Calculated properties

According to r2SCAN, K5Mo11O31 [Amm2, #38] (remark: the magnetic order is undecided) has a maximum magnetic moment on an individual atom of 0.05 Bohr magnetons, a saturation magnetization of 0.01 T and an unsigned degree of spin polarisation at EF of 12 %.
At the r2SCAN level, Heusler Co2MnSi [Fm-3m] shows a maximum magnetic moment on an individual atom of 3.08 Bohr magnetons, a saturation magnetization of 1.34 T, an unsigned degree of spin polarisation at EF of 100 % and an energy of the lowest non-ferromagnetic order relative to the ferromagnetic state of 182 meV per magnetic atom. Experimentally, Co2MnSi (Fm-3m) has an ordered moment of 3.6 μB (L21, for Mn) and a saturation magnetisation of 1.27 T (full Heusler).
At the r²SCAN+U level, Co3Sc2F15 [Pmm2, #25] shows a maximum magnetic moment on an individual atom of 3.14 Bohr magnetons, a saturation magnetization of 0.00 T and an energy of the lowest non-ferromagnetic order relative to the ferromagnetic state of -130 meV per magnetic atom.
According to r²SCAN+U, LuNiO3 [P-1, #2] has a maximum magnetic moment on an individual atom of 1.14 Bohr magnetons and an unsigned degree of spin polarisation at EF of 100 %. Measurements on LuNiO3 (monoclinic P21/n, P21/c) find an ordered moment of 0.7 μB (for Ni, smaller-moment Ni site, charge-ordered).
According to r²SCAN+U, K3Cr4F12 [R-3, #148] has a maximum magnetic moment on an individual atom of 3.10 Bohr magnetons, a saturation magnetization of 0.64 T and an energy of the lowest non-ferromagnetic order relative to the ferromagnetic state of 12.6 meV per magnetic atom.
According to r2SCAN, LiOsO3 [R-3c, #167] has a maximum magnetic moment on an individual atom of 1.04 Bohr magnetons, a saturation magnetization of 0.00 T and an energy of the lowest non-ferromagnetic order relative to the ferromagnetic state of -233 meV per magnetic atom.
According to PBE, Mn2N [P4/nmm, #129] has a maximum magnetic moment on an individual atom of 2.57 Bohr magnetons, a saturation magnetization of 0.23 T, an unsigned degree of spin polarisation at EF of 32 % and an energy of the lowest non-ferromagnetic order relative to the ferromagnetic state of -53 meV per magnetic atom. In experiments on Mn2N (ξ-Fe2N type, Pbcn), the ordered moment is 1.4 μB (for Mn, 230 K, neutron diffraction).
At the r2SCAN level, EuCuAs [P63/mmc, #194] shows a maximum magnetic moment on an individual atom of 6.82 Bohr magnetons, a saturation magnetization of 1.29 T, an unsigned degree of spin polarisation at EF of 97 % and an energy of the lowest non-ferromagnetic order relative to the ferromagnetic state of 15 meV per magnetic atom. Measurements on EuCuAs (P63/mmc) find an ordered moment of 6.95 μB (for Eu, at 1.5 K, by neutron diffraction, on a powder) and a saturation moment per atom of 2.353 μB (hexagonal BeZrSi-type, single crystal, in a saturating field, 2 K, magnetometry).
According to r²SCAN+U, Li3Ni4F18 [R3, #146] (remark: the magnetic order is undecided) has a maximum magnetic moment on an individual atom of 2.20 Bohr magnetons, a saturation magnetization of 0.13 T and an energy of the lowest non-ferromagnetic order relative to the ferromagnetic state of 0.0 meV per magnetic atom.
According to r2SCAN, LiCuFeF6 [P42nm] has a maximum magnetic moment on an individual atom of 3.96 Bohr magnetons, a saturation magnetization of 0.00 T and an energy of the lowest non-ferromagnetic order relative to the ferromagnetic state of -22 meV per magnetic atom.
At the r2SCAN level, LiSr2CoN2 [P42/mnm, #136] shows a maximum magnetic moment on an individual atom of 1.58 Bohr magnetons, a saturation magnetization of 0.22 T and an energy of the lowest non-ferromagnetic order relative to the ferromagnetic state of 11 meV per magnetic atom.
At the r²SCAN+U level, CoFe3V2O10 [C2] shows a maximum magnetic moment on an individual atom of 3.96 Bohr magnetons, a saturation magnetization of 0.00 T and an energy of the lowest non-ferromagnetic order relative to the ferromagnetic state of -75 meV per magnetic atom.